CrNi6Zn (P4/mmm) by DFT-r2SCAN → heat of formation -0.06 eV atom⁻¹
trigonal Sc2ZrOs2Cd (P-3m1) by DFT-r2SCAN → shear modulus G 58 GPa, Young modulus 153 GPa
orthorhombic K2AgVSe4 (Fddd) by DD-RSH-CAM with spin-orbit coupling → computed bandgap difference (lowest direct − fundamental, DD-RSH-CAM) 0.30 eV
triclinic CeZr11O24 (P1) by DFT-r2SCAN → magnetization M 0.00 μ_B/atom
GeAsSe (Pnna) by DFT-HSE06 → computed minimum vertical gap between the valence and conduction bands 2.42 eV, computed band gap including spin-orbit coupling 2.28 eV
orthorhombic BaCaGe (Pnma), (101) facet by the study of adsorption in HSE06+D4 (starting from r2SCAN+rVV10's structures) → energy of adsorption of sulfur from D4-corrected HSE06 -2.45 eV
orthorhombic CuMnVO4 (Cmcm) by r2SCAN+U → computed minimum vertical gap between the valence and conduction bands 1.36 eV
monoclinic Ag2HgSiSe3S (Cm) by DFT-r2SCAN → density 5.97 g/cc, formation energy ΔE_cp relative to the most competing phases 33 meV/atom, cohesive energy 3.01 eV atom⁻¹
tetragonal spinel LiZnNbO4 (P4322) by DFT-r2SCAN → magnetization M 0.00 μ_B/atom
triclinic AgAlSi3O8 (P-1), (100) facet by DFT-r2SCAN → ionisation energy 6.48 eV
trigonal Bi2Mg4O9 (P-3c1), B_i by DFT-r2SCAN (remark: with the framework broken) → binding energy (BE) of one additional B atom 3.18 eV
rhombohedral antimony(III) sulfide (R-3m) by r2SCAN+D4 → atomic volume 24.5 Å³/atom [experiment: Sb2S3 (Pnma): volume = 24.22 Å³/atom (128 K, diffraction)]
ScRhZn (Cmcm) by DFT-r2SCAN → magnetization M 0.00 μ_B/atom
MnZr3(P2O7)4 (P1) by DFT-HSE06 → computed band gap 3.38 eV
chalcopyrite magnesium germanium diphosphide by r2SCANh → computed minimum vertical gap between the valence and conduction bands 2.18 eV, density 3.01 g/cc, formation energy ΔE_cp relative to the most competing phases 3 meV/atom [experiment: MgGeP2 (sphalerite, F-43m): band gap = 2.0 eV, density = 2.92 g/cm³ (298 K, X-ray)]
monoclinic La8Zn7C8As (Cm) by DFT-r2SCAN → density 5.97 g/cc, formation energy ΔE_cp relative to the most competing phases 43 meV/atom, cohesive energy 4.83 eV atom⁻¹, density of states at the Fermi energy 0.66 per eV per atom
orthorhombic Sr2CdO3 (Cmcm) by DFT-HSE06 → computed minimum vertical gap between the valence and conduction bands 3.48 eV, computed band gap including spin-orbit coupling 3.00 eV, density 5.04 g/cc, formation energy ΔE_cp relative to the most competing phases 45 meV/atom
orthorhombic Gd11YAl20O48 (F222) by DFT-r2SCAN → bulk modulus B 185 GPa
Wadsley–Roth Nb12WO33, N_O by r2SCAN, against HSE06's band edges → classical carrier capture barrier ΔE_b 0.08 eV, acceptor PL peak energy 0.62 eV
α-NbPt3 by r2SCAN+rVV10 → density 18.18 g/cc, formation energy ΔE_cp relative to the most competing phases -79 meV/atom, cohesive energy 7.01 eV atom⁻¹, density of states at the Fermi energy 0.57 per eV per atom
monoclinic YAlSe3 (P21/c), gap: HSE06, wavelength: 589, thickness: 500 by r2SCAN with independent particles and HSE06's gap → polarization anisotropy of the absorption onset 0.09 eV, optical absorption coefficient α at 589 nm 0.00 per μm, photovoltaic efficiency limit for an absorber thickness of 500 nm 5.7 %, high-frequency dielectric constant ε_∞ in the independent-particle approximation 5.69
trigonal Li2Ti4O9 (P-3c1) by DFT-HSE06 → magnetization M 0.00 μ_B/atom
hexagonal Fe3Al2Ge (P63/mmc) by DFT-r2SCAN → shear modulus G 76 GPa, Young modulus 193 GPa
cubic PdBi3 (Im-3), (310) facet by DFT-r2SCAN → surface energy σ 0.54 J m-2